{"formula": "Na₃WO₄Cl", "sg": "P4/nmm, no. 129", "xc": "BLYP", "lattice constant a [Å]": 7.657, "lattice constant c [Å]": 5.456, "expt.": "a = 7.518, c = 5.36 Å (293 K, diffraction)"}
{"formula": "rock-salt VO", "sg": "Fm-3m", "xc": "PBE+U", "lattice constant a [Å]": 4.368, "expt.": "a = 4.09 Å (NaCl type, at 1:1 composition, vacancies on both sublattices)"}
{"formula": "SrMgSnSe₄", "sg": "Fdd2, no. 43", "xc": "rev-vdW-DF2", "lattice constant a [Å]": 21.810, "lattice constant b [Å]": 21.974, "lattice constant c [Å]": 13.462, "expt.": "a = 21.76, b = 21.858, c = 13.406 Å (293 K, diffraction, on the paper's own axes)"}
{"formula": "Pd₂HfGa", "sg": "Fm3̄m, no. 225", "xc": "r2SCAN-L", "lattice constant a [Å]": 6.409}
{"formula": "Ni2SiO4", "sg": "Fd-3m", "xc": "optB88-vdW", "lattice constant a [Å]": 8.100, "expt.": "a = 8.045 Å (spinel)"}
{"formula": "joegoldsteinite (manganese thiochromite)", "xc": "DFT-HSE06", "lattice constant a [Å]": 10.152, "expt.": "a = 10.07 Å (spinel)"}
{"formula": "α-gallium fluoride", "xc": "DFT-r2SCAN", "lattice constant a [Å]": 4.944, "lattice constant c [Å]": 13.133, "expt.": "a = 5.012, c = 12.99 Å (293 K, diffraction)"}
{"formula": "chalcopyrite CuInS2", "sg": "I-42d", "xc": "RPBE", "lattice constant a [Å]": 5.647, "lattice constant c [Å]": 11.376, "expt.": "a = 5.528, c = 11.08 Å (chalcopyrite, 298 K)"}